First-principles data

## KGeAsCl2 (P-6m2), at 3 GPa
LAK results
theoretical energy band gap: 0.0 eV

## Fe2 Ga1 In1 O6 (#164), non-spin-polarized
r²SCAN results
theoretical energy band gap: 0.0 eV

## Al1 Lu1 O7 Si2 (#15), at the lattice parameters of LuScSi2O7
PBEsol results
theoretical min. direct gap: 3.806 eV

## Ge3 N8 Si3 (#6), -0.75% biaxial strain parallel to (001)
PBEsol results
CBM effective mass: 0.38 m₀

## As1 Na4 P1 Zn1 (#160)
revTPSS results
theoretical energy band gap: 0.9 eV

## Ge1 O8 Si3 (#149), ordering with P312 symmetry, 50% of pairs unlike
rigid-ion Morse (force field) results
volume per atom: 18 Å³ per atom

## InGaP2 (P3m1), +2% uniaxial strain along [11-20]
HSE06@PBE results
theoretical energy band gap: 1.3 eV
experiment: unstrained InGaP2 (alloy, F-43m): band gap = 1.9 eV (295 K)

## Al1 Cs2 Ga1 S4 (#5), -1.2% biaxial strain parallel to (001)
HSE06@PBE results
theoretical min. direct gap: 4.368 eV

## Ge1 Sn1 (#44)
vdW-DF-cx results
density of states N(E) averaged over approximately E_F ± 0.2 eV: 0.100 states/eV per atom

## CrSi2 (P6422)
PBE results
elastic constant C33: 410.6 GPa
elastic constant C44: 152.2 GPa
ν_H: 0.184
longitudinal sound speed in the polycrystalline material: 8.971 km s⁻¹
transverse wave speed c_T in a polycrystalline solid: 5.580 km s⁻¹
elastic Debye temperature θ_D: 802.6 K
experiment: C33 = 385.2 GPa (single crystal), C44 = 149.1 GPa (single crystal), Poisson's ratio = 0.18, Debye temperature = 793 K (single crystal, from elastic constants, from the single-crystal elastic constants of Nakamura)

## Ba2 H3 N1 O6 (#189), +3.6% biaxial strain parallel to (0001)
WC results
E(ε) − E(0): 10.34 meV atom⁻¹
average of the two in-plane principal stresses (tension taken as positive): 3.443 GPa

## Ge1 Hf1 O7 Y2 (#8)
MACE-MPA-0 (machine-learned potential) results
bulk modulus B_0: 110 GPa